Computed values

According to r2SCAN+rVV10, monoclinic SbAsSe₃ [P2₁/c] has a shear modulus of 14 GPa and a Young's modulus of 34 GPa.

At the r²SCAN level, tetragonal Ti₅FeSb₂ [I4/mcm] shows an energy of formation of -0.4 eV/atom.

As measured, BaSnO3 (Pm-3m) has a smallest direct gap of 3.5 eV (single crystal, onset of direct absorption, approximate, ellipsometry). According to G₀W₀@HSE06, cubic barium tin oxide [Pm3̄m] has a least direct gap by G0W0 from HSE06 of 3.84 eV and an excess of the least direct gap over the band gap by G0W0 from HSE06 of 0.44 eV.

At the r²SCAN level, SrCa2Rh6P6 [Immm] shows a net moment of 0.0 μB/atom.

At the HSE06 level, tetragonal ordered BeGe₀.₅Si₀.₅N₂ [I4̄] shows a calculated least direct gap of 4.83 eV.

At the r²SCAN level, orthorhombic Sc₂FeRu₂Rh₃B₂ [Pbam] shows a volume of 13 Å³/atom.

At the the RPA on a reaction (on r2SCAN's orbitals, with some energies from r2SCAN) level, monoclinic WAl₄ [Cm] (reaction: uptake_F2) (remark: from its rivals) shows an energy given off on taking up F2 by the RPA of 10.02 eV per molecule.

At the r2SCAN+DMFT at 600 K with a fixed double counting level, hexagonal Co₆Si₂B [P6̄2m] shows a magnetic ions' share of the states at the poorer edge of the gap by DMFT, taken as 0 if there is no gap or a wide band sets it of 0.00 % and a mean lasting moment of the Co atoms by DMFT of 0.33 μB.

At the r2SCAN+rVV10 level, 2H-tungsten telluride [P6₃/mmc] shows a volume of 26 Å³/atom.

According to r²SCAN, tetragonal ZnBeGe₂N₄(1 0 0) surface [I4̄] has a surface energy of 2.5 J/m2.

At the r²SCAN level, tetragonal TaCo₂B₂(1 0 3) surface [I4/mmm] (no spin) shows a work function of 4.7 eV.

In the lab, Ca2C3 (C2/m) shows a bulk modulus of 84 GPa (monoclinic C2/m, synchrotron powder XRD on decompression). At the r2SCAN+rVV10 level, Ca2C3 [C2/m] shows a bulk modulus of 88 GPa.